Al2NP in P-6m2 by PBE+D4 => hole effective mass (harmonic mean over directions) 1.194 m_e
CuSn3O4 in Pmm2, on the lattice of CdSn3O4 by r²SCAN => DOS within ~0.2 eV of EF 0.252 states/eV per atom
hexagonal TiSiO4 (titanium orthosilicate) in P-6m2, no. 187, uniaxially strained by +1% along [11-20] by LDA => calculated Eg 3.94 eV
PtAsF, ultrathin sheet, uniaxially strained in-plane by +1.5%, normal to a shortest lattice vector by GGA-PBEsol => nearest-neighbor distance averaged over all atoms 2.333 Å, height difference Δz between the highest and lowest atoms 2.533 Å, d_min(Pt–first shell) 2.304 Å, distance from Pt to its farthest first-shell neighbor 2.398 Å, resulting in-plane strain in the transverse direction -0.596 %
hexagonal PtSTe in P63mc, no. 186 by LDA => E_f -0.09 eV/atom
Co2Pd in P-3m1, -1.5% biaxial strain in the (0001) plane by MACE-MPA-0 (machine-learned potential) => energy relative to the unstrained structure 7.581 meV/atom, avg. in-plane stress (+ = tension) -6.691 GPa
cubic CsCl (cesium chloride) in Pm-3m, no. 221, with the lattice vectors of CsBr by r²SCAN => nearest-neighbor distance averaged over all atoms 3.746 Å, avg. NN distance at the Cl site (8 neighbors) 3.746 Å
hexagonal diamond Si in P63/mmc, +0.5% biaxial strain in the (10-10) plane by LAK => calculated Eg 0.98 eV; vs experiment: unstrained Si (4-layer polytype, P63/mmc): band gap 1.2 eV (optical transmission)
rhombohedral Cu3InO2 in R-3m, no. 166, +3.6% equibiaxial strain in (0001), other strain components zero by PW91 => energy relative to the unstrained structure 15.12 meV/atom, avg. in-plane stress (+ = tension) 3.963 GPa
monoclinic Al2ScYN4 in Cm, no. 8 by rSCAN => electron band mass 0.40 m_e
rhombohedral In2Au in R3m, no. 160, +1.5% [0001] uniaxial strain, lateral dimensions fixed by GGA-PBE => DOS within ~0.2 eV of EF 0.444 states/eV per atom, ⟨vF⟩ 10.44 10⁵ m/s, energy relative to the unstrained structure 1.295 meV/atom, σ_uniaxial (tensile > 0) 1.023 GPa
GaAl2As3 in Imm2 by HSE06 => calculated Eg 2.13 eV
monoclinic Pt3ZrSi3Ge in Pm, no. 6, (001) in-plane biaxial strain of +1% by GGA-PBEsol => distance from Zr to its farthest first-shell neighbor 3.361 Å, lattice strain perpendicular to the (001) planes -1.332 %
rhombohedral ordered Cd0.25Zn0.75O in R3m, no. 160, (0001) in-plane biaxial strain of -0.75% by optB88-vdW => calculated minimum vertical band gap 0.231 eV; vs experiment: Cd0.25Zn0.75O (alloy, P63mc): band gap 2.46 eV (film, near-band-edge luminescence)
NbMo3S8 in Imm2, +1.6% biaxial strain in the (010) plane by PBE+D3(BJ) => energy relative to the unstrained structure 7.305 meV/atom, avg. in-plane stress (+ = tension) 4.048 GPa
cubic AlB3P4 in P-43m, no. 215, uniaxially strained by +3% along [111] by PW91 => hole effective mass (harmonic mean over directions) 0.310 m_e
Ti3C2Sn MAX phase in P63/mmc by GGA-PBE => E_f -0.83 eV/atom
trigonal ordered AlAs0.5P0.5 in P3m1, no. 156, (10-10) in-plane biaxial strain of +1.5% by GFN1-xTB (tight binding) => lowest ω_opt(Γ) (< 0 if imaginary) 68.84 cm-1
monoclinic Pb3GeO4 in Cm, no. 8 by rev-vdW-DF2 => mean atomic volume 18.0 A^3/atom
monoclinic SnGe3HfSiN8 in Pm, no. 6, uniaxially strained by -0.75% along [100] by GGA-PBE => mean atomic volume 13.7 A^3/atom
orthorhombic ordered Ge0.25Si0.75O2 in Pmmm, no. 47 by SCAN => hole effective mass (harmonic mean over directions) 1.264 m_e
SrCaPb2O6 in P4/mmm by LDA (remark: doubtful) => DOS within ~0.2 eV of EF 0.098 states/eV per atom
Pb2SSe, sheet, -2% uniaxial strain in its plane, at right angles to a shortest lattice vector by HSE06@PBE => calculated minimum vertical band gap 1.780 eV
cubic LaAlO3 in Pm-3m, -2% biaxial strain in the (001) plane by PET-MAD-S 1.6 (machine-learned potential) => mean atomic volume 10.5 A^3/atom; vs experiment: unstrained LaAlO3 (Pm-3m): volume 11.08 Å³/atom (diffraction)
orthorhombic ZnNa2GeO4 in Pmm2, no. 25 by r2SCAN0 => calculated minimum vertical band gap 2.445 eV
Fe2GaO4 in Imma, -1.2% biaxial strain in the (001) plane by GGA-PBE => mean atomic volume 10.6 A^3/atom
rhombohedral Tl4AsF in R-3m, no. 166 by GGA-PBEsol (remark: doubtful) => DOS within ~0.2 eV of EF 0.369 states/eV per atom
tetragonal ordered Sn0.75Ge0.25 in P-4m2, no. 115, (001) in-plane biaxial strain of -1.6% by PW91 (remark: without LO-TO splitting) => highest phonon wavenumber at q = 0 (without LO–TO splitting) 204 cm-1
orthorhombic SnHf3O8 in Amm2, no. 38 by GGA-PBEsol => crystal density 9.743 g/cm³, nearest-neighbor distance averaged over all atoms 2.042 Å, cell length a 3.550 Å, lattice constant b 7.173 Å, cell parameter along the c axis 10.47 Å, avg. NN distance at the Sn site (4 neighbors) 2.050 Å
zinc-blende AlP in F-43m, on the lattice of GaP by GLLB-SC => calculated minimum vertical band gap 4.798 eV; vs experiment: unstrained AlP (F-43m): smallest direct gap 3.6 eV (298 K, at zone centre)
rhombohedral NiCdS2 in R3m, no. 160 by PW91 => DOS within ~0.2 eV of EF 0.712 states/eV per atom, ⟨vF⟩ 3.085 10⁵ m/s, spin polarization around the Fermi energy -32.69 %, largest local magnetic moment (spin contribution) 0.784 μB
rhombohedral ordered Si0.5Ge0.2Sn0.3 in R3m, no. 160 by LDA (remark: doubtful) => DOS within ~0.2 eV of EF 0.110 states/eV per atom